DFT results

Sc3InO6 [Ia-3] by r²SCAN → net spin moment 0.0 μB/atom
Cu2HgSiS4 [I-4] by HSE06 → formation energy per atom -0.5 eV/atom
BaYHfN3 [C2/c] by HSEsol → low-frequency dielectric constant 29
Mg2CuAgSb2 [I-4c2] by r²SCAN → V/N 21 Å³ per atom
ordered Cd0.5Zn0.5Se [P-4m2] by G0W0 with the Wannier-Mott model (from r2SCAN) (remark: with the binding by the Wannier-Mott model) → calculated Eg^opt (G0W0+BSE) 2.02 eV, lowest direct exciton energy (G0W0+BSE) 2.02 eV; vs experiment: Cd0.5Zn0.5Se (alloy, F-43m): band gap = 2.1 eV (experimental value quoted from Adachi's 2009 compilation)
Cu2Nb4O11 [P21] by r2SCAN+U → bulk modulus 153 GPa
BaAu [Cmcm] by r²SCAN → formation energy per atom -0.8 eV/atom
Ba7PbBe4Ti7O26 [Cm] by at 0 K, r2SCAN → largest component of the clamped Pockels tensor 25.35 pm/V, clamped (n³r)_max 269.9 pm/V, maximum clamped n³r/ε (ε along the applied field) 9.38 pm/V